According to DFT (r2SCAN), cubic GdPb3 (Pm-3m, #221) has a volume of 28.8 A^3/atom. In the lab, it shows a volume of 28.13 Å³/atom (diffraction). At the DFT (r2SCAN) level, OsAsTe (P21/c) shows a volume of 20.1 A^3/atom. At the DFT (r2SCAN) level, tetragonal strontium lanthanum gallate (I4mm, #107) shows a volume of 13.3 A^3/atom. According to DFT (PBE), tetragonal Sr5Si3 (I4/mcm, #140) has a volume of 32.3 A^3/atom. In experiments on it, the volume is 32.17 Å³/atom (298 K, diffraction). According to DFT (r2SCAN), scheelite-type lutetium arsenate has a volume of 11.2 A^3/atom. In experiments on LuAsO4 (I41/amd), the volume is 12.53 Å³/atom (diffraction). At the DFT (r2SCAN) level, MgZn2-type Li2Ca shows a volume of 28.4 A^3/atom. As measured, it has a volume of 28.97 Å³/atom (diffraction). At the DFT (r2SCAN) level, tetragonal NaBiCu2O4 (P4/nmm, #129) shows a volume of 13.8 A^3/atom. According to r²SCAN+rVV10, La2BiI2 (P-3m1) has a volume of 40.1 A^3/atom. At the DFT (r2SCAN) level, tetragonal SrLa4Sb4Se (I4/mmm, #139) shows a volume of 34.6 A^3/atom. At the DFT (r2SCAN) level, orthorhombic TaW3B2 (Fmm2, #42) shows a volume of 12.6 A^3/atom. At the DFT (r2SCAN) level, cubic LuMg3 (Fm-3m, #225) shows a volume of 23.6 A^3/atom. According to r²SCAN+rVV10, orthorhombic Ba4NI5 (I222, #23) has a volume of 44.8 A^3/atom.